ScNiIr2B (P4/mbm) by r²SCAN -> bulk modulus 237 GPa
Zn(OH)2 (zinc hydroxide) (Aea2) by r2SCAN+rVV10 -> formation energy -1.28 eV/atom [measured: Zn(OH)2 (beta): formation enthalpy -641.91 kJ/mol (298 K)]
Rb2SeBr2F4 (I4/mmm) by r2SCAN+rVV10 -> shear modulus 3 GPa, Young's modulus 10 GPa
BaAu3 (P63/mmc) by GGA-PBE -> formation energy -0.48 eV/atom
TlCuOF (I212121) by a test of r2SCAN+rVV10's magnetic order (no splitting calculated) -> mean altermagnetic splitting in HSE06 0.000 eV
PbFCl-type yttrium oxychloride by r2SCAN+rVV10 -> computed least direct gap 5.48 eV
TiAsS (Immm) by r2SCAN+rVV10 -> shear modulus 79 GPa, Young's modulus 193 GPa
CsSr2TcO6 (R3) by r²SCAN -> computed band gap 1.69 eV
TlPbLaSe6 (I4cm) by r²SCAN -> formation energy -0.88 eV/atom
Mn2OCl2 (I4/mmm) by r2SCAN+U -> formation energy -1.65 eV/atom
yttrium orthoaluminate perovskite by r2SCANh -> magnetic moment 0.00 μB/atom
Cs2PtN2 (Immm) by r2SCAN+rVV10 -> density 5.86 g/cm³, energy above competing phases 207 meV/atom, cohesive energy 3.54 eV/atom
BaPbF6 (barium hexafluoroplumbate) (R-3) by r2SCAN+rVV10 -> shear modulus 27 GPa, Young's modulus 68 GPa
Mn2Ni3Sb2 (I-42d) by r²SCAN -> density 8.32 g/cm³, energy above competing phases 68 meV/atom, cohesive energy 3.91 eV/atom, states at Fermi level 0.45 per eV per atom
Ba2CrWO6 (Fm-3m) by r²SCAN -> volume 12.8 Å³/atom
K2LaNpO6 (I4/m) by HSE -> volume 16.6 Å³/atom
Cr2O5 (dichromium pentoxide) (C2/m) by HSE -> volume 15.1 Å³/atom
Bi2I3Cl3 (C2/c) by r2SCAN+rVV10 -> formation energy -0.85 eV/atom
HP-bismuth(III) oxide by r2SCAN+rVV10 -> magnetic moment 0.00 μB/atom
C36 MgNi2 (P63/mmc) by r²SCAN -> formation energy -0.17 eV/atom [measured: formation enthalpy -0.191 eV per atom (by calorimetry)]
PdIF (Pc) by r2SCAN+rVV10 -> formation energy -0.79 eV/atom
CoInCrS4 (Imma) by r²SCAN -> formation energy -0.77 eV/atom
BC8 silicon by r²SCAN -> volume 18.4 Å³/atom [measured: volume 18.26 Å³/atom (diffraction)]
Na2LiSn (R-3m) by r²SCAN -> magnetic moment 0.00 μB/atom
LiFe4AlO8 (C2/m) by r²SCAN -> density 4.61 g/cm³, cohesive energy 5.36 eV/atom
Sc2Ti2As3 (I213) by GGA-PBEsol -> magnetic moment 0.00 μB/atom
D022 TaPd3 by GGA-PBE -> density 13.36 g/cm³, energy above competing phases -139 meV/atom, cohesive energy 5.30 eV/atom, states at Fermi level 0.36 per eV per atom
Ba2CaOsO6 (Fm-3m) by r²SCAN -> largest atomic moment 0.89 μB, magnetisation 0.16 T, size of the spin polarisation at Fermi level 100 %, lead of parallel spins over the best other order 4 meV per magnetic atom
Ta3WC4 (I4/mmm) by r²SCAN -> volume 10.9 Å³/atom
LuTiSi (P4/nmm) by r²SCAN -> volume 19.4 Å³/atom
Zr2CS (zirconium carbosulfide) (R-3m) by r²SCAN -> formation energy -1.48 eV/atom
TaWSe4 (Pm) by r2SCAN+rVV10 -> computed band gap 0.00 eV